Relaxed structures from a DFT study of Bi on Mo's site in MoTe2 (P63/mmc)

They can include metastable forms and reference structures, such as a clean host or a free molecule. Learned potentials proposed many of the starting structures, and made any amorphous part.

A periodic cell (BiMo17Te36, charge +1, net moment 2 μB), relaxed in DD-RSH-CAM:
54
Lattice="10.6266 0 0 5.3133 9.2029 0 0 0 14.1809" pbc="T T T"
Te 1.99 0.848 1.69
Te 8.672 0.913 1.721
Te 5.332 0.999 1.662
Te 10.585 4.383 1.683
Te 8.905 7.195 1.675
Te 12.384 7.195 1.674
Te 3.5 4.064 1.812
Te 7.09 4.083 1.789
Te 5.31 7.152 1.78
Mo 3.691 1.953 3.542
Mo 6.939 1.998 3.542
Bi 10.732 2.133 3.542
Mo 5.308 5.107 3.543
Mo 8.812 5.276 3.544
Mo 12.39 5.288 3.543
Mo 7.185 8.06 3.541
Mo 14.078 8.075 3.543
Mo 10.653 8.21 3.542
Te 3.501 4.064 5.274
Te 7.09 4.082 5.296
Te 5.311 7.152 5.304
Te 1.991 0.846 5.393
Te 8.672 0.914 5.364
Te 5.333 0.998 5.423
Te 10.585 4.38 5.403
Te 8.905 7.195 5.41
Te 12.385 7.194 5.411
Te 3.54 2.042 8.858
Te 7.084 2.042 8.856
Te 10.624 2.042 8.855
Te 5.308 5.108 8.855
Te 8.851 5.11 8.858
Te 12.396 5.11 8.857
Te 7.079 8.177 8.862
Te 10.626 8.18 8.863
Te 14.168 8.18 8.857
Mo 1.773 1.025 10.632
Mo 5.317 1.029 10.631
Mo 8.859 1.026 10.632
Mo 3.543 4.092 10.631
Mo 7.083 4.092 10.63
Mo 10.629 4.094 10.631
Mo 5.313 7.156 10.633
Mo 8.856 7.16 10.632
Mo 12.404 7.16 10.632
Te 3.539 2.044 12.406
Te 7.084 2.043 12.406
Te 10.623 2.044 12.408
Te 5.307 5.108 12.408
Te 8.85 5.11 12.402
Te 12.395 5.112 12.405
Te 7.079 8.178 12.405
Te 10.626 8.179 12.4
Te 14.167 8.18 12.407

A periodic cell (BiMo17Te36, net moment 3 μB), relaxed in DD-RSH-CAM:
54
Lattice="10.6266 0 0 5.3133 9.2029 0 0 0 14.1809" pbc="T T T"
Te 1.989 0.871 1.664
Te 8.652 0.902 1.668
Te 5.326 0.998 1.676
Te 10.606 4.367 1.657
Te 8.897 7.19 1.688
Te 12.382 7.193 1.687
Te 3.507 4.072 1.808
Te 7.098 4.082 1.796
Te 5.313 7.162 1.789
Mo 3.681 1.969 3.542
Mo 6.952 1.996 3.54
Bi 10.679 2.102 3.542
Mo 5.308 5.108 3.542
Mo 8.83 5.263 3.542
Mo 12.396 5.271 3.542
Mo 7.184 8.079 3.542
Mo 14.08 8.088 3.544
Mo 10.648 8.206 3.542
Te 3.508 4.071 5.276
Te 7.098 4.08 5.287
Te 5.314 7.161 5.296
Te 1.991 0.87 5.418
Te 8.65 0.903 5.416
Te 5.328 0.997 5.407
Te 10.606 4.365 5.428
Te 8.899 7.189 5.396
Te 12.381 7.19 5.398
Te 3.542 2.044 8.859
Te 7.083 2.044 8.858
Te 10.626 2.044 8.856
Te 5.309 5.11 8.851
Te 8.851 5.111 8.858
Te 12.398 5.112 8.857
Te 7.08 8.176 8.86
Te 10.625 8.181 8.86
Te 14.17 8.179 8.857
Mo 1.774 1.025 10.632
Mo 5.317 1.028 10.634
Mo 8.86 1.026 10.632
Mo 3.547 4.094 10.632
Mo 7.082 4.095 10.631
Mo 10.629 4.095 10.632
Mo 5.315 7.154 10.633
Mo 8.857 7.16 10.632
Mo 12.403 7.161 10.631
Te 3.541 2.044 12.407
Te 7.084 2.045 12.407
Te 10.625 2.044 12.409
Te 5.31 5.109 12.413
Te 8.849 5.111 12.404
Te 12.398 5.112 12.405
Te 7.081 8.176 12.406
Te 10.627 8.178 12.404
Te 14.168 8.178 12.406

A periodic cell (BiMo17Te36, charge -1, net moment 2 μB), relaxed in DD-RSH-CAM:
54
Lattice="10.6266 0 0 5.3133 9.2029 0 0 0 14.1809" pbc="T T T"
Te 1.986 0.845 1.597
Te 10.586 4.381 1.601
Te 8.687 0.924 1.717
Te 5.297 1.006 1.696
Te 8.899 7.192 1.716
Te 12.376 7.163 1.707
Te 3.514 4.076 1.783
Te 7.104 4.081 1.806
Te 5.312 7.17 1.806
Mo 3.613 2.008 3.542
Mo 6.935 1.991 3.541
Bi 10.873 2.199 3.542
Mo 5.295 5.097 3.542
Mo 8.86 5.245 3.542
Mo 12.401 5.191 3.542
Mo 7.188 8.117 3.543
Mo 14.059 8.082 3.544
Mo 10.645 8.199 3.542
Te 3.514 4.076 5.301
Te 7.105 4.08 5.276
Te 5.313 7.169 5.281
Te 8.685 0.926 5.367
Te 5.299 1.006 5.388
Te 8.902 7.189 5.369
Te 12.376 7.161 5.379
Te 1.99 0.844 5.486
Te 10.585 4.377 5.485
Te 5.309 5.111 8.849
Te 3.54 2.045 8.86
Te 7.078 2.039 8.854
Te 10.62 2.041 8.855
Te 8.846 5.11 8.858
Te 12.396 5.109 8.857
Te 7.075 8.172 8.858
Te 10.62 8.181 8.856
Te 14.164 8.179 8.851
Mo 1.771 1.022 10.631
Mo 5.314 1.025 10.635
Mo 8.853 1.022 10.632
Mo 3.546 4.094 10.632
Mo 7.079 4.09 10.63
Mo 10.626 4.093 10.632
Mo 5.309 7.154 10.633
Mo 8.854 7.159 10.632
Mo 12.399 7.16 10.629
Te 3.537 2.044 12.407
Te 7.081 2.04 12.412
Te 10.621 2.041 12.409
Te 5.311 5.109 12.415
Te 8.844 5.109 12.405
Te 12.397 5.111 12.404
Te 7.078 8.173 12.406
Te 10.623 8.175 12.407
Te 14.161 8.177 12.41

A periodic cell (BiMo17Te36, charge -2, net moment 1 μB), relaxed in DD-RSH-CAM with forces of up to 0.11 eV/Å left:
54
Lattice="10.6266 0 0 5.3133 9.2029 0 0 0 14.1809" pbc="T T T"
Te 1.994 0.846 1.576
Te 10.589 4.382 1.576
Te 8.717 0.947 1.748
Te 5.306 1.01 1.687
Te 8.909 7.195 1.701
Te 12.38 7.173 1.7
Te 3.498 4.069 1.813
Te 7.108 4.087 1.81
Te 5.318 7.169 1.808
Mo 3.622 1.966 3.542
Mo 6.936 1.994 3.54
Bi 10.92 2.224 3.542
Mo 5.301 5.1 3.543
Mo 12.358 5.218 3.543
Mo 8.867 5.263 3.542
Mo 7.211 8.104 3.543
Mo 14.063 8.085 3.546
Mo 10.653 8.213 3.542
Te 8.717 0.948 5.337
Te 3.498 4.069 5.272
Te 7.109 4.085 5.273
Te 5.319 7.168 5.281
Te 5.309 1.008 5.396
Te 8.911 7.192 5.384
Te 12.379 7.169 5.386
Te 1.998 0.846 5.506
Te 10.587 4.378 5.511
Te 5.313 5.113 8.847
Te 14.17 8.184 8.847
Te 3.546 2.048 8.857
Te 7.085 2.042 8.852
Te 10.627 2.046 8.855
Te 8.849 5.114 8.856
Te 12.4 5.113 8.854
Te 7.079 8.174 8.855
Te 10.624 8.185 8.855
Mo 1.778 1.023 10.631
Mo 5.319 1.029 10.636
Mo 8.859 1.026 10.632
Mo 3.55 4.096 10.632
Mo 7.083 4.092 10.631
Mo 10.63 4.1 10.633
Mo 5.314 7.158 10.633
Mo 8.857 7.161 10.632
Mo 12.405 7.163 10.627
Te 3.542 2.047 12.41
Te 7.088 2.043 12.416
Te 10.627 2.046 12.409
Te 5.314 5.112 12.417
Te 8.847 5.113 12.408
Te 12.403 5.116 12.406
Te 7.082 8.176 12.408
Te 10.629 8.177 12.409
Te 14.167 8.182 12.412

A periodic cell (BiMo17Te36, charge -3), relaxed in DD-RSH-CAM:
54
Lattice="10.6266 0 0 5.3133 9.2029 0 0 0 14.1809" pbc="T T T"
Te 1.972 0.889 1.647
Te 8.632 0.878 1.593
Te 10.628 4.321 1.646
Te 5.323 0.991 1.701
Te 12.389 7.173 1.716
Te 3.505 4.055 1.805
Te 7.099 4.073 1.805
Te 5.313 7.15 1.811
Te 8.877 7.162 1.75
Mo 3.659 1.972 3.545
Mo 6.977 1.995 3.54
Bi 10.592 2.024 3.545
Mo 5.294 5.081 3.545
Mo 8.86 5.189 3.545
Mo 12.396 5.222 3.545
Mo 7.156 8.115 3.545
Mo 10.644 8.185 3.545
Mo 14.093 8.094 3.55
Te 3.504 4.056 5.285
Te 7.1 4.07 5.279
Te 5.316 7.147 5.286
Te 8.878 7.16 5.34
Te 1.977 0.887 5.442
Te 5.33 0.99 5.386
Te 10.627 4.315 5.446
Te 12.387 7.166 5.377
Te 8.631 0.878 5.497
Te 5.312 5.099 8.842
Te 3.544 2.031 8.858
Te 7.082 2.031 8.86
Te 10.627 2.033 8.856
Te 8.851 5.098 8.856
Te 12.397 5.097 8.855
Te 7.079 8.158 8.854
Te 10.622 8.17 8.855
Te 14.172 8.166 8.852
Mo 1.776 1.008 10.633
Mo 5.316 1.013 10.641
Mo 8.861 1.012 10.635
Mo 3.551 4.082 10.636
Mo 7.077 4.085 10.635
Mo 10.628 4.085 10.639
Mo 5.315 7.135 10.637
Mo 8.856 7.146 10.636
Mo 12.402 7.148 10.631
Te 3.539 2.03 12.418
Te 7.086 2.032 12.418
Te 10.628 2.03 12.416
Te 5.313 5.096 12.43
Te 8.846 5.098 12.417
Te 12.401 5.101 12.412
Te 7.081 8.162 12.415
Te 10.627 8.161 12.417
Te 14.168 8.164 12.413

A periodic cell (BiMo17Te36, charge +1), relaxed in DD-RSH-CAM:
54
Lattice="10.6266 0 0 5.3133 9.2029 0 0 0 14.1809" pbc="T T T"
Te 5.359 1.008 1.622
Te 12.402 7.219 1.62
Te 2.001 0.847 1.69
Te 10.597 4.397 1.688
Te 8.933 7.21 1.724
Te 8.677 0.911 1.754
Te 3.43 4.027 1.83
Te 7.071 4.104 1.797
Te 5.313 7.127 1.792
Mo 3.742 1.893 3.544
Mo 6.91 2.01 3.543
Bi 10.698 2.107 3.543
Mo 5.255 5.074 3.543
Mo 8.823 5.236 3.545
Mo 12.37 5.373 3.542
Mo 14.058 8.036 3.544
Mo 7.159 8.084 3.541
Mo 10.726 8.245 3.543
Te 8.677 0.911 5.333
Te 3.429 4.028 5.256
Te 7.071 4.103 5.289
Te 5.314 7.127 5.294
Te 2.002 0.844 5.393
Te 10.598 4.394 5.399
Te 8.933 7.21 5.361
Te 5.361 1.005 5.464
Te 12.402 7.216 5.466
Te 3.541 2.042 8.858
Te 7.086 2.045 8.857
Te 10.625 2.044 8.855
Te 5.306 5.106 8.853
Te 8.849 5.111 8.857
Te 12.395 5.112 8.858
Te 7.08 8.174 8.859
Te 10.626 8.181 8.864
Te 14.172 8.182 8.857
Mo 1.774 1.023 10.631
Mo 5.319 1.031 10.631
Mo 8.861 1.027 10.631
Mo 3.542 4.091 10.631
Mo 7.082 4.094 10.631
Mo 10.627 4.096 10.631
Mo 5.314 7.154 10.632
Mo 8.856 7.159 10.631
Mo 12.407 7.161 10.631
Te 3.539 2.043 12.405
Te 7.087 2.046 12.405
Te 10.625 2.045 12.407
Te 5.305 5.107 12.409
Te 8.848 5.112 12.403
Te 12.395 5.113 12.403
Te 7.08 8.176 12.406
Te 10.627 8.18 12.398
Te 14.171 8.181 12.405

A periodic cell (BiMo17Te36, charge -1), relaxed in DD-RSH-CAM:
54
Lattice="10.6266 0 0 5.3133 9.2029 0 0 0 14.1809" pbc="T T T"
Te 2.003 0.807 1.601
Te 10.558 4.409 1.607
Te 5.314 1.012 1.682
Te 8.899 7.191 1.736
Te 12.383 7.178 1.699
Te 8.753 0.961 1.808
Te 3.472 4.054 1.799
Te 7.08 4.091 1.8
Te 5.309 7.142 1.798
Mo 3.624 1.961 3.542
Mo 6.941 2.008 3.54
Bi 10.996 2.263 3.542
Mo 5.276 5.084 3.542
Mo 8.833 5.226 3.544
Mo 12.357 5.223 3.542
Mo 7.158 8.098 3.541
Mo 14.083 8.078 3.545
Mo 10.651 8.211 3.542
Te 8.752 0.96 5.278
Te 3.471 4.054 5.286
Te 7.081 4.089 5.282
Te 5.311 7.141 5.289
Te 8.899 7.19 5.348
Te 5.315 1.01 5.401
Te 12.383 7.176 5.388
Te 2.007 0.806 5.479
Te 10.556 4.403 5.481
Te 14.162 8.181 8.849
Te 3.538 2.042 8.858
Te 7.08 2.037 8.852
Te 10.62 2.041 8.855
Te 5.305 5.107 8.85
Te 8.843 5.109 8.857
Te 12.392 5.109 8.856
Te 7.072 8.17 8.858
Te 10.618 8.179 8.857
Mo 1.77 1.02 10.631
Mo 5.313 1.025 10.634
Mo 8.853 1.022 10.631
Mo 3.541 4.091 10.632
Mo 7.077 4.085 10.631
Mo 10.623 4.094 10.632
Mo 5.305 7.155 10.632
Mo 8.85 7.157 10.632
Mo 12.398 7.16 10.629
Te 3.535 2.042 12.408
Te 7.081 2.037 12.414
Te 10.62 2.042 12.408
Te 5.305 5.106 12.413
Te 8.84 5.108 12.405
Te 12.394 5.111 12.405
Te 7.073 8.172 12.406
Te 10.621 8.174 12.407
Te 14.16 8.18 12.412

A periodic cell (BiMo17Te36, charge -1), relaxed in DD-RSH-CAM with forces of up to 0.17 eV/Å left:
54
Lattice="10.6266 0 0 5.3133 9.2029 0 0 0 14.1809" pbc="T T T"
Te 1.986 0.828 1.604
Te 10.571 4.385 1.606
Te 8.717 0.94 1.729
Te 5.317 1.003 1.683
Te 8.903 7.192 1.71
Te 12.379 7.184 1.693
Te 3.485 4.061 1.801
Te 7.093 4.083 1.807
Te 5.308 7.158 1.807
Mo 3.631 1.956 3.541
Mo 6.945 1.988 3.54
Bi 10.909 2.217 3.542
Mo 5.284 5.09 3.542
Mo 8.861 5.249 3.542
Mo 12.361 5.235 3.543
Mo 7.192 8.112 3.542
Mo 14.059 8.091 3.544
Mo 10.651 8.207 3.542
Te 3.486 4.06 5.283
Te 7.093 4.082 5.275
Te 5.309 7.157 5.279
Te 8.716 0.942 5.355
Te 5.319 1.002 5.399
Te 8.904 7.19 5.374
Te 12.378 7.182 5.393
Te 1.99 0.827 5.477
Te 10.57 4.381 5.481
Te 5.307 5.109 8.85
Te 3.54 2.044 8.86
Te 7.08 2.039 8.853
Te 10.621 2.042 8.856
Te 8.844 5.11 8.859
Te 12.395 5.11 8.857
Te 7.074 8.171 8.86
Te 10.62 8.18 8.858
Te 14.164 8.18 8.851
Mo 1.772 1.02 10.632
Mo 5.314 1.025 10.635
Mo 8.852 1.022 10.632
Mo 3.543 4.092 10.632
Mo 7.077 4.088 10.631
Mo 10.624 4.095 10.632
Mo 5.307 7.154 10.633
Mo 8.852 7.158 10.632
Mo 12.399 7.16 10.63
Te 3.538 2.043 12.407
Te 7.082 2.04 12.414
Te 10.621 2.042 12.408
Te 5.308 5.108 12.415
Te 8.842 5.109 12.404
Te 12.396 5.112 12.404
Te 7.076 8.172 12.406
Te 10.622 8.175 12.406
Te 14.162 8.179 12.411

A periodic cell (BiMo17Te36, net moment 1 μB), relaxed in DD-RSH-CAM:
54
Lattice="10.6266 0 0 5.3133 9.2029 0 0 0 14.1809" pbc="T T T"
Te 1.998 0.816 1.615
Te 10.564 4.395 1.627
Te 5.3 1.009 1.687
Te 8.903 7.191 1.711
Te 12.375 7.166 1.69
Te 8.719 0.945 1.774
Te 3.502 4.071 1.776
Te 7.092 4.083 1.801
Te 5.309 7.159 1.801
Mo 3.619 2.008 3.542
Mo 6.925 1.99 3.542
Bi 10.955 2.234 3.543
Mo 5.287 5.091 3.542
Mo 8.842 5.249 3.544
Mo 12.404 5.204 3.543
Mo 7.189 8.099 3.542
Mo 14.047 8.073 3.543
Mo 10.643 8.2 3.542
Te 8.719 0.947 5.309
Te 3.502 4.07 5.309
Te 7.091 4.082 5.284
Te 5.309 7.159 5.285
Te 5.3 1.008 5.397
Te 8.904 7.19 5.374
Te 12.376 7.166 5.396
Te 2.002 0.815 5.467
Te 10.564 4.391 5.462
Te 3.537 2.043 8.86
Te 7.079 2.037 8.853
Te 10.619 2.04 8.855
Te 5.308 5.109 8.852
Te 8.845 5.109 8.859
Te 12.393 5.109 8.858
Te 7.074 8.172 8.861
Te 10.619 8.178 8.859
Te 14.162 8.179 8.853
Mo 1.769 1.022 10.632
Mo 5.313 1.025 10.633
Mo 8.853 1.022 10.632
Mo 3.543 4.093 10.631
Mo 7.079 4.087 10.63
Mo 10.624 4.092 10.631
Mo 5.307 7.156 10.633
Mo 8.852 7.158 10.632
Mo 12.399 7.16 10.63
Te 3.535 2.044 12.405
Te 7.08 2.039 12.411
Te 10.618 2.041 12.408
Te 5.308 5.108 12.411
Te 8.843 5.108 12.402
Te 12.394 5.11 12.403
Te 7.075 8.174 12.404
Te 10.621 8.175 12.404
Te 14.16 8.178 12.411
